{"formula": "1T-TiSe₂", "sg": "#164", "experimental value": "volume 21.80 Å³/atom (diffraction)", "xc": "r2SCAN+rVV10", "mean atomic volume [Å^3/atom]": 22.0}
{"formula": "Ge₅SnN₈", "sg": "#216", "xc": "HSE06@PBE", "theoretical electronic band gap [eV]": 2.49}
{"formula": "VCoSi", "sg": "F-43m", "case": "-1% biaxial strain in the (001) plane", "xc": "DFT (PBEsol)", "remark": "without LO-TO splitting", "highest-frequency Γ mode without LO–TO splitting [1/cm]": 384}
{"formula": "PdCo₃Si₂", "sg": "#164", "case": "under an applied pressure of 3 GPa", "xc": "SevenNet-0 (machine-learned potential)", "mean atomic volume [Å^3/atom]": 11.6}
{"formula": "NbTi₃O₈", "sg": "#25", "case": "-2.4% biaxial strain parallel to (010)", "xc": "r2SCAN meta-GGA", "maximum first-shell bond length around titanium [Å]": 2.031, "(010) out-of-plane strain [%]": 2.787}
{"formula": "MgGeTi₂O₆", "sg": "#146", "xc": "B3LYP", "theoretical electronic band gap [eV]": 3.10}
{"formula": "Mg₃ZnO₄", "sg": "#65", "case": "+0.5% strain applied along the [100] axis", "xc": "DFT (PBE)", "maximum first-shell bond length around zinc [Å]": 2.169, "average lateral strain [%]": -0.114}
{"formula": "Ga₄AlAs₅", "sg": "#8", "xc": "DFT (PBE)", "mean atomic volume [Å^3/atom]": 23.9}
{"formula": "Ti₂CSi", "sg": "#25", "xc": "DFT (PBEsol)", "maximum first-shell bond length around titanium [Å]": 2.196}
{"formula": "Ba₂HfPbO₆", "sg": "#123", "xc": "MACE-MPA-0 (machine-learned potential)", "GH [GPa]": 71.14, "Hill-averaged Young's modulus [GPa]": 179.8, "elastic stiffness constant C11 [GPa]": 237.8, "elastic stiffness constant C12 [GPa]": 72.37, "elastic stiffness constant C13 [GPa]": 72.28, "elastic stiffness constant C33 [GPa]": 233.3}
{"formula": "B1 RbH", "case": "-1% biaxial strain parallel to (001)", "experimental value": "unstrained RbH (Fm-3m): volume 27.35 Å³/atom (298 K, diffraction)", "xc": "DFT (PBEsol)", "mean atomic volume [Å^3/atom]": 25.3}
{"formula": "CrPd₃Co₂O₆", "sg": "#12", "xc": "DFT (PBEsol)", "mean atomic volume [Å^3/atom]": 10.3}
{"formula": "SnGe₂SiO₈", "sg": "#35", "xc": "r2SCAN+rVV10", "theoretical electronic band gap [eV]": 2.72}
{"formula": "Sn₃MgO₄", "sg": "#38", "case": "+0.8% biaxial strain parallel to (001)", "xc": "PBE0@PBE", "theoretical electronic band gap [eV]": 2.23}
{"formula": "MnP-type PdSi", "sg": "#62", "case": "+1.5% equibiaxial strain in (001), other strain components zero", "xc": "DFT (PBE)", "density of electronic states g(E) within roughly 0.2 eV on either side of the Fermi level [states/eV per atom]": 0.295, "E_strain [meV per atom]": 6.560, "⟨σ∥⟩ (tension positive) [GPa]": 4.466}
{"formula": "ScTaO₄", "sg": "#30", "xc": "HSE06 hybrid DFT", "theoretical electronic band gap [eV]": 5.19}
{"formula": "In₈SeSTe₆", "sg": "#35", "case": "+2% strain applied along the [001] axis", "xc": "DFT (PBE)", "E_strain [meV per atom]": 1.037, "σ_uniaxial (tensile > 0) [GPa]": 0.518}
{"formula": "SrRuO3", "sg": "I4/mcm", "case": "+0.8% biaxial strain in the (001) plane", "experimental value": "unstrained SrRuO3 (orthorhombic perovskite, Pnma): density 6518 kg/m³", "xc": "DFT (PBEsol)", "unit-cell parameter a [Å]": 5.526, "c [Å]": 7.861, "ρ [g/cm^3]": 6.548, "⟨dNN⟩ [Å]": 2.087, "shortest center-to-vertex distance in the Sr coordination polyhedron [Å]": 2.535, "maximum first-shell bond length around strontium [Å]": 3.031}
{"formula": "InBAs₂", "sg": "#160", "xc": "PET-MAD-S 1.6 (machine-learned potential)", "mean atomic volume [Å^3/atom]": 20.5}
{"formula": "CsLiCrO4", "sg": "F-43m", "case": "+3% biaxial strain in the (111) plane, other dimensions held", "xc": "DFT (PBE)", "frequency of the lowest Γ-point optical mode (negative values denote imaginary frequencies) [1/cm]": 35.71}
{"formula": "InSbTe₃", "case": "two-dimensional (2D) nanosheet", "xc": "DFT (PBEsol)", "remark": "doubtful", "density of electronic states g(E) within roughly 0.2 eV on either side of the Fermi level [states/eV per atom]": 0.071}
{"formula": "VN", "sg": "#194", "case": "+0.5% biaxial strain parallel to (0001)", "experimental value": "unstrained VN (Fm-3m): volume 8.77 Å³/atom (diffraction)", "xc": "PET-OMat-S (machine-learned potential)", "mean atomic volume [Å^3/atom]": 8.7}
{"formula": "SnZnO₂", "sg": "#99", "xc": "PBE+D3(BJ)", "remark": "doubtful", "effective mass of electrons [mₑ]": 0.32}
{"formula": "defect chalcopyrite CdGa₂Te₄", "case": "+2.4% biaxial strain parallel to (001)", "experimental value": "unstrained CdGa2Te4 (I-4): volume 31.32 Å³/atom (diffraction)", "xc": "CHGNet 0.3.0 (machine-learned potential)", "mean atomic volume [Å^3/atom]": 34.4}
{"formula": "PbSn₅O₆", "sg": "#99", "case": "-1.5% biaxial strain parallel to (001)", "xc": "rev-vdW-DF2", "theoretical electronic band gap [eV]": 0.16}
{"formula": "Zr2CN", "sg": "Pmmm", "xc": "LDA (VWN)", "theoretical electronic band gap [eV]": 0.00}
{"formula": "W₃ZrGeSi₇", "sg": "#107", "xc": "r2SCAN meta-GGA", "remark": "doubtful: it includes the strain energy of another functional's geometry", "ΔHf [eV per atom]": -0.21}
{"formula": "Co₂NiAg", "sg": "#156", "case": "+0.5% strain applied along the [0001] axis", "xc": "PET-OMat-S (machine-learned potential)", "mean atomic volume [Å^3/atom]": 12.7}
{"formula": "HfZrO₄", "sg": "#65", "xc": "DFT-LDA", "remark": "doubtful: it includes the strain energy of another functional's geometry", "ΔHf [eV per atom]": -3.81}
{"formula": "Cd2SSe", "sg": "P-4m2", "case": "+3% biaxial strain in the (001) plane", "xc": "vdW-DF-cx", "E_strain [meV per atom]": 5.749, "⟨σ∥⟩ (tension positive) [GPa]": 1.107}
{"formula": "Mg₂HfGeO₆", "sg": "#146", "xc": "GW (G0W0@PBEsol)", "theoretical smallest valence-to-conduction band gap at the same k-point [eV]": 5.768}
{"formula": "Al₂AsSb", "sg": "#8", "case": "Cm-type order, 61% pairs of dissimilar atoms", "xc": "DFT (PBE)", "mean atomic volume [Å^3/atom]": 26.7}